Within SevenNet-l3i5 (machine-learned potential), tungsten(VI) oxide (WO<sub>3</sub>) (space group P4/nmm) (-2% (110) biaxial strain) is found to have a volume of 13.9 Å³ per atom. Measurements on unstrained WO3 (P4/nmm) find a volume of 13.83 Å³/atom (diffraction).
ZrIn<sub>2</sub>N<sub>2</sub>S<sub>2</sub> (space group P-6m2) was studied in PBE (remark: without LO-TO splitting), where its ω<sub>max</sub>(Γ) equals 582 cm⁻¹.
Within PBEsol, ZnCdCaO<sub>3</sub> (space group P3m1) (-3% (0001) biaxial strain) is found to have a volume of 14.6 Å³ per atom.
Within PET-OMat-S (machine-learned potential), B<sub>4</sub>N<sub>3</sub>P (space group P3m1) is found to have an enthalpy of formation of -0.65 eV per atom.
In<sub>3</sub>Lu (space group Pm-3m) (-3.6% (001) biaxial strain) was studied in PBE+D3, where its volume equals 22.8 Å³ per atom. Experiment gives unstrained In3Lu (Pm-3m) a volume of 23.59 Å³/atom (diffraction).
Within PBE, ordered In<sub>0.25</sub>Ga<sub>0.75</sub>As (space group Cm) is found to have a lattice constant a of 15.40 Å, a length of lattice vector b of 4.139 Å, a c lattice constant of 7.173 Å, a density of 5.114 g/cm³, an avg. NN distance r<sub>NN</sub> of 2.517 Å and an interaxial angle β in the conventional cell of 117.6 degrees.
Within PET-MAD-S 1.6 (machine-learned potential), Cd<sub>2</sub>Be (space group Amm2) is found to have a frequency of the lowest Γ-point optical mode (negative values denote imaginary frequencies) of 32.21 cm⁻¹.
Within RPBE, VTiO<sub>4</sub> (space group Imm2) (remark: doubtful: it includes the strain energy of another functional's geometry) is found to have an enthalpy of formation of -2.52 eV per atom.
Within revPBE+D3(BJ), chalcopyrite ZGP is found to have a volume of 19.4 Å³ per atom. Experiment gives it a volume of 20.05 Å³/atom (diffraction).
Within rev-vdW-DF2, K4PI (space group R-3m) is found to have a theoretical band gap E<sub>g</sub> of 0.00 eV.
Within HSE06@PBE, NaRbO (space group P4/nmm) (6 GPa) is found to have a theoretical band gap E<sub>g</sub> of 3.12 eV.
GaTlCaN<sub>2</sub> (space group Cm) was studied in PBEsol, where its density equals 7.720 g/cm³, its avg. NN distance r<sub>NN</sub> equals 2.209 Å, its lattice constant a equals 5.786 Å, its length of lattice vector b equals 3.309 Å, its c lattice constant equals 7.864 Å and its interaxial angle β in the conventional cell equals 102.2 degrees.